Simulation summary

With SevenNet-l3i5 (machine-learned potential), we obtain for ordered InGa₀.₅Al₀.₅O₃ (P-6m2, #187) (remark: without LO-TO splitting) a highest Γ-point phonon frequency of 678 1/cm.
Calculations on ordered Sn₀.₇₅Ge₀.₂₅ (P-4m2, #115) (-2.4% biaxial strain in the (001) plane, other dimensions held) with DFT-PBE (remark: without LO-TO splitting) yield a highest Γ-point phonon frequency of 213 1/cm.
Calculations on SnPbS₂ (R-3m, #166) with DFT (LDA) (remark: without LO-TO splitting) yield a highest Γ-point phonon frequency of 232 1/cm.
Calculations on antiperovskite InY₃C (+2.4% biaxial strain in the (110) plane) with DFT-PBEsol (remark: without LO-TO splitting) yield a highest Γ-point phonon frequency of 324 1/cm.
Calculations on BiHg₂Br (R-3m, #166) with DFT-PBE (remark: without LO-TO splitting) yield a highest Γ-point phonon frequency of 74 1/cm.
With DFT-PBEsol, we obtain for Cd₃SrF₈ (Pm-3m, #221) (at 2 GPa) (remark: without LO-TO splitting) a highest Γ-point phonon frequency of 398 1/cm.
With MACE-MPA-0 (machine-learned potential), we obtain for SnCSi₂O₈ (Pmmm, #47) (remark: without LO-TO splitting) a highest Γ-point phonon frequency of 912 1/cm.
Calculations on Al₄B₄N₄As₃P (P-6m2, #187) (+1.5% biaxial strain in the (0001) plane) with PBE+D3(BJ) (remark: without LO-TO splitting) yield a highest Γ-point phonon frequency of 946 1/cm.
With DFT (LDA), we obtain for barium titanium trisulfide (R3m, #160) (remark: without LO-TO splitting) a highest Γ-point phonon frequency of 351 1/cm. As measured, BaTiS3 (hexagonal room-temperature phase, P63cm) has a highest zone-centre phonon of 385 cm⁻¹ (300 K, polarized Raman).
With GFN1-xTB (tight binding), we obtain for hexagonal-diamond germanium (+1.5% biaxial strain in the (0001) plane) (remark: without LO-TO splitting) a highest Γ-point phonon frequency of 223 1/cm. As measured, unstrained Ge (4-layer polytype, P63/mmc) has a highest zone-centre phonon of 299 cm⁻¹ (powder, Raman).
Calculations on GaHgS₂ (P-6m2, #187) with PET-OMAD-S+D3(BJ) (machine-learned potential) (remark: without LO-TO splitting) yield a highest Γ-point phonon frequency of 292 1/cm.
Calculations on LuSi₂TaO₈ (I-4m2, #119) (on the lattice of LaSi2TaO8) with MACE-MPA-0 (machine-learned potential) (remark: without LO-TO splitting) yield a highest Γ-point phonon frequency of 925 1/cm.